r2SCAN meta-GGA predicts that an ultrathin sheet of ordered ZrSTe0.5Se0.5 has an ionization potential (IP) of 5.59 eV.
DFT-LDA gives an ultrathin sheet of B1 N1 [P-6m2, hexagonal] (3 layers) an ionization potential (IP) of 6.04 eV.
DFT (PBEsol) gives the (001) surface of YTaO4 [P21] (10.6 Å film) an ionization potential (IP) of 3.59 eV.
As measured, KCl (Fm-3m) has an ionisation energy of 8.72 eV (photoelectric threshold). PBE+D4 predicts that the (110) B2 KCl surface (8.1 Å film) has an ionization potential (IP) of 5.53 eV.
DFT (PBEsol) gives the (001) Ga1 Li1 O2 surface [I41/amd, tetragonal] (8.5 Å film) an ionization potential (IP) of 5.60 eV.
r²SCAN+D3(BJ) predicts that a sheet of InSbSeTe2 [R3m] (3 layers) (remark: doubtful) has an ionization potential (IP) of 5.29 eV.
PBE0@PBE gives the (11-20) N-phase NaNbO3 surface (11.0 Å film) an ionization potential (IP) of 8.05 eV.
Experiment gives SnS (Pnma) an ionisation energy of 4.71 eV (single crystal, 300 K, XPS). rVV10 predicts that a sheet of alpha-SnS [Pnma] (3 layers) has an ionization potential (IP) of 4.72 eV.
DFT (PBEsol) gives the (11-20) surface of Ge3Si [P3m1] (9.9 Å film, hydrogen-capped) an ionization potential (IP) of 4.51 eV.
DFT (PBEsol) gives the (10-10) surface of 2H-SiC [P63mc] (13.3 Å film, hydrogen-capped) an ionization potential (IP) of 4.92 eV.
DFT-LDA gives the (010) Al1 As2 Ga2 Sb1 surface [Cm, monoclinic] (6.3 Å film) an ionization potential (IP) of 5.10 eV.
In the lab, the (110) surface of TiO2 (P42/mnm) shows an ionisation energy of 8.2 eV ((110) face). DFT (PBEsol) gives the (110) surface of rutile TiO2 [P42/mnm] (6.4 Å film) an ionization potential (IP) of 7.50 eV.